DFT results

Formula & Symmetry & System & Functional & Remark & Result & observed \\
\hline
HgGeSe2 & - & atomically thin sheet & PET-OMAD-S (machine-learned potential) & doubtful: it includes the strain energy of another functional's geometry & formation enthalpy 0.0 eV/atom & - \\
In2AlGaPAs3 & No. 160 & m/n superlattice, m = 2, n = 2 & DFT (PBE) & - & D_calc 4.687 g/cm3; average distance from each atom to its closest neighbor 2.516 Å; unit cell dimension a 4.171 Å; cell parameter along the c axis 82.13 Å; average bond length from Ga to its 4 closest atoms 2.511 Å; average bond length from Al to its 4 closest atoms 2.502 Å & - \\
MoS2 & - & atomically thin sheet, bilayer, one layer rotated by 180°, S directly above S & optB86b-vdW & - & theoretical minimum direct band gap 1.797 eV & - \\
InGaSSe & - & atomically thin sheet & PBE+D3(BJ) & - & electron affinity (EA) 4.5 eV & - \\
calcite-type GaBO3 & - & - & DFT (PBEsol) & - & average volume per atom 9 Å³/atom & volume 8.53 Å³/atom (100 K, diffraction) \\
ZrSnSe2S2 & No. 6 & m/n superlattice, m = 1, n = 1 & PBE+D3(BJ) & - & D_calc 4.971 g/cm3; average distance from each atom to its closest neighbor 2.584 Å; unit cell dimension a 5.941 Å; lattice parameter b 3.701 Å; cell parameter along the c axis 6.565 Å; lattice angle β of the conventional cell 91.42 deg & - \\
GaAlO3 & No. 8 & - & optB86b-vdW & - & harmonic average of the effective mass of holes over crystal directions 3.810 m0 & - \\
InGaTe2 & - & atomically thin sheet, bilayer, one layer rotated by 180°, Te directly above Te & SevenNet-l3i5+D3(BJ) (machine-learned potential) & - & bilayer binding energy 0.175 J/m2 & - \\
HfTiN2 & P-3m1 & - & DFT-LDA & - & density of states N(E) averaged over approximately EF ± 0.4 eV 0.444 states/eV per atom & - \\
HfSe2 & - & atomically thin sheet, bilayer, parallel stacking, Se over Se & PBE+D3(BJ) & - & bilayer binding energy 0.277 J/m2 & - \\
Ga2Al2SiCO2 & No. 156 & m/n superlattice, m = 2, n = 2 & DFT (PBEsol) & - & density of states N(E) averaged over approximately EF ± 0.4 eV 0.243 states/eV per atom & - \\
MgSn2I6 & No. 162 & - & DFT-LDA & - & theoretical energy gap 1.1 eV & - \\